When α-SnO (P4/nmm, tetragonal) (started as Cmce) is calculated with r2SCAN+D3(BJ)-ATM, the V/N is 17.4 Å^3/atom. Experiment gives SnO (P4/nmm) a volume of 18.13 Å³/atom (296 K, diffraction).

We ran MACE-MPA-0+D3(BJ) (machine-learned potential) on wurtzite AlP (P63mc) (-1.2% biaxial strain in the (11-20) plane) and found that its E_strain is 3.053 meV per atom and its direction-averaged in-plane stress σ_ip (positive for tension) is -1.994 GPa.

When Mg15Pr6Fe8C (Fm-3m) is calculated with GGA-PBE, the length of lattice vector a is 13.65 angstrom.

We ran GGA-PBEsol on NbRuCo2 (Pmm2) (+1% uniaxial strain along [100]) and found that its maximum first-shell bond length around niobium is 2.675 angstrom and its mean transverse normal strain is -0.352 %.

When spinel CuCo2S4 (at 5 GPa) is calculated with CHGNet 0.3.0 (machine-learned potential), the lowest q = 0 optical phonon frequency ν_opt (minus sign if imaginary) is 95.39 cm^-1.

We ran Stillinger-Weber (force field) on Zn4SSe3 (R3m) (remark: without LO-TO splitting) and found that its highest optical phonon frequency at Γ is 440 cm^-1.

When rutile TiO2 (P42/mnm) is calculated with rigid-ion Morse (force field), the elastic modulus C44 is 134.8 GPa, the ν_H is 0.257, the polycrystalline longitudinal elastic wave velocity v_l is 9.762 km/s, the S-wave velocity of the polycrystalline material is 5.583 km/s and the θ_D from the mean sound velocity is 844.3 K. In experiments on it, the C44 is 124.43 GPa (rutile, single crystal, 298 K), the Poisson's ratio is 0.28 (rutile), the longitudinal speed of sound is 9.21 km/s (rutile), the transverse speed of sound is 5.4 km/s (rutile, single crystal) and the Debye temperature is 781 K (rutile, from elastic constants, averaged acoustic velocities).

We ran GGA-PBE on InAlSb2 (R3m) (on the lattice of GaAlSb2) and found that its mean NN distance is 2.652 angstrom and its average distance from the In site to its 4 nearest neighbors is 2.748 angstrom.